* IrRhCdGa (F-43m): DFT (r2SCAN) V/N 15 Å³/atom
* tetradymite-type Bi$_2$Se$_2$Te, sheared by +1.2% between the [1$\bar{1}$00] and [11$\bar{2}$0] axes: rVV10 calculated electronic band gap 0.4 eV [experiment: unstrained Bi2Se2Te (alloy, R-3m): band gap = 0.25 eV (ARPES at 10-80 K)]
* trigonal Ga$_3$BN$_3$As (P3m1, #156): AM05 calculated electronic band gap 0.0 eV
* rhombohedral Sc$_2$Fe$_3$Ir (R$\bar{3}$m, #166): DFT (PBEsol) (remark: without LO-TO splitting) highest optical phonon frequency at Γ 335 1/cm
* hexagonal AgAuI$_2$ (P6$_3$/mmc, #194), lattice fixed to that of KAuI$_2$: r2SCAN0 calculated direct band gap 3.510 eV
* rhombohedral Sb$_2$S$_2$Se (R$\bar{3}$m, #166), -1.5% (0001) biaxial strain: HSE06+D3 perpendicular strain ε$_⊥$ along the (0001) normal 1.279 %
* tetragonal ordered Si$_{0.1}$Ge$_{0.9}$ (I$\bar{4}$m2, #119): r2SCAN0 V/N 22 Å³/atom
* In3Al3NP5 (P3m1), +1.5% uniaxial strain along [1-100]: DFT (PBEsol) (remark: without LO-TO splitting) highest optical phonon frequency at Γ 510 1/cm
* orthorhombic CaCd$_2$ZnO$_4$ (Imma, #74): hybrid DFT (HSE06) V/N 12 Å³/atom
* cubic Ba$_2$InPO$_6$ (Fm$\bar{3}$m, #225): DFT (PBEsol) bulk elastic modulus 162 GPa
* hexagonal V$_3$ZnC$_2$ (P6$_3$/mmc, #194): hybrid DFT (HSE06) second-order elastic constant C$_{33}$ 321.6 GPa, second-order elastic constant C$_{44}$ 141.5 GPa, Poisson's ratio (Voigt–Reuss–Hill average) 0.208, longitudinal sound velocity v$_l$ (polycrystalline) 8.037 km s⁻¹, transverse sound velocity v$_t$ of the polycrystalline aggregate 4.878 km s⁻¹, Debye temperature from elastic constants 727.1 K
* orthorhombic Zr$_2$N (Pnnm, #58): MACE-MPA-0 (machine-learned potential) V/N 16 Å³/atom